rhombohedral Sr7Hf(BO3)6 in R-3
functional: HSE06
calculated least direct gap: 6.03 eV
calculated band gap with spin-orbit coupling: 5.99 eV
density: 4.39 g/cm³
energy above competing phases: -4 meV/atom

rhombohedral La8GaAl7O24 in R-3
functional: HSE06
volume: 10.9 Å³/atom

BeCdSi2As4 in I-4, Ag on Cd's site
functional: r2SCAN, against HSE06's band edges
defect's acceptor level, above the valence-band top: 0.11 eV
defect's deepest level, from the nearer band edge: 0.11 eV

orthorhombic Lu7Bi8ScO32 in I222
functional: B3LYP
net magnetic moment: 0.00 μB/atom

orthorhombic FeNi4 in Cmmm
functional: r2SCAN
formation energy: -0.10 eV/atom

monoclinic AgRhTe4 in P2_1/c
functional: r2SCAN
net magnetic moment: 0.00 μB/atom

orthorhombic YAlO3 in Pnma
functional: r2SCAN, at 300 K with vibrations
volume at 300 K with vibrations by r2SCAN: 10.29 Å³ per atom
experimental value: YAlO3 (P63/mmc): volume = 12.34 Å³/atom (diffraction)

tetragonal DyFeSi in P4/nmm
functional: r2SCAN
shear modulus: 49 GPa
Young's modulus: 126 GPa

tetragonal HfTiSb(112) surface in I4/mmm
functional: r2SCAN
work function: 3.95 eV

CuPt-ordered Ga2AsP in R3m
functional: HSE06
net magnetic moment: 0.00 μB/atom

tetragonal Ni6InTe2 in I-4m2
functional: r2SCAN+rVV10
volume: 15.7 Å³/atom

monoclinic Ti5TaC3(100) surface in C2/m
functional: r2SCAN
remark: on the Ti4Ta2C3 side of (100), with the saddle 0.28 eV below the gas
barrier to splitting gaseous H2 in r2SCAN: 0 eV

monoclinic CaCuGa in C2/m
functional: r2SCAN
volume: 19.5 Å³/atom

rhombohedral ZnInPTe in R3m
functional: r2SCAN+rVV10
shear modulus: 28 GPa
Young's modulus: 74 GPa

orthorhombic Sr2TmNbO6 in Imm2
functional: r2SCAN+rVV10
remark: 4f moments left out
net magnetic moment: 0.00 μB/atom

rhombohedral La3Pd4 in R-3
functional: r2SCAN+rVV10
volume: 23.1 Å³/atom